Computed values

| Crystal | Space group | Case | Method | Remark | Calculated direct gap E$_g$,dir [eV] | experiment |
|---|---|---|---|---|---|---|
| AlIn$_2$N$_6$Sc$_3$ | P$\bar{3}$m1 | - | HSE06 | - | 3.521 | - |
| B3P2Sb | P3m1 | -1% biaxial strain in the (0001) plane | PBE0 | - | 3.164 | - |
| 3R-S$_2$W | - | -1.2% biaxial strain in the (0001) plane | HSE06+D3(BJ) | - | 2.562 | unstrained S2W (3R, R3m): smallest direct gap = 2.06 eV (77 K, A exciton transition energy, exciton binding not added) |
| O$_4$SiZn$_2$ | I$\bar{4}$2m | +1% uniaxial strain along [001] | HSE06 | - | 5.162 | unstrained O4SiZn2 (willemite, R-3): band gap = 5.4 eV |
| Al$_5$As$_2$N$_2$P | R3m | - | PBE0 | - | 0.621 | - |
| AlBGa$_2$P$_4$ | P3m1 | - | DSH | - | 1.464 | - |
| AgHS | Aem2 | - | LC-ωPBE | - | 8.619 | - |
| ordered Ga$_{0.5}$Al$_{0.5}$As$_{0.5}$P$_{0.25}$Sb$_{0.25}$ | P2 | - | HSE06 | - | 1.142 | - |
| FK$_2$O$_2$Rh | P$\bar{3}$m1 | - | r²SCAN50 | - | 7.577 | - |
| AlSeSi | R$\bar{3}$m | - | TASK | - | 3.066 | - |
| ordered Ga$_{0.75}$Al$_{0.25}$Sb$_{0.5}$As$_{0.5}$ | Fmm2 | - | PBEsol | doubtful: the gap is so narrow that the bands may be crossed or inverted | 0.102 | - |
| B-O$_5$Ta$_2$ | - | at 9 GPa | HISS | - | 5.846 | O5Ta2 (Amm2) at ambient pressure: band gap = 4.0 eV (powder, diffuse reflectance) |
| AlAs$_4$Ga$_5$Sb$_2$ | P3m1 | - | HSE06 | - | 0.381 | - |
| orthorhombic GaLaO$_3$ | Pnma | +1.2% shear strain between [100] and [010] | DD-PBE0 | - | 5.996 | unstrained GaLaO3 (Pnma): band gap = 4.4 eV |
| ordered In$_{0.8}$Al$_{0.2}$P$_{0.2}$As$_{0.8}$ | Imm2 | - | evGW@r²SCAN | - | 0.995 | - |
| ordered W$_{0.5}$Mo$_{0.5}$Se$_2$ | Cm | at 6 GPa | optB88-vdW | - | 1.216 | W0.5Mo0.5Se2 (alloy, P63/mmc) at ambient pressure: smallest direct gap = 1.56 eV (optical absorption at room temperature) |
| BeZn4SeTe4 | Imm2 | - | PBEsol | - | 1.372 | - |
| BeTe | P4$_2$/mnm | - | r²SCAN0 | - | 3.825 | BeTe (F-43m): smallest direct gap = 4.1 eV (298 K) |
| Al$_2$CS | P$\bar{4}$m2 | +4.5% shear strain between [001] and [110] | HSE06 | - | 2.238 | - |
| GeMoSi | P3$_2$12 | - | HSE06 | - | 0.965 | - |
| CaMg$_3$N$_6$Ta$_2$ | P1 | - | HISS+SOC | - | 4.800 | - |
| AgAsS$_4$Zn | I$\bar{4}$ | - | evGW0@r²SCAN | - | 3.187 | - |
| Ca$_3$STe$_2$ | P$\bar{3}$m1 | - | HISS | - | 3.607 | - |
| GaIn$_3$N$_7$Sc$_3$ | R3m | - | DD-RSH-CAM | doubtful: the step to a band edge, which was taken from another method's bands, may not hold here | 2.244 | - |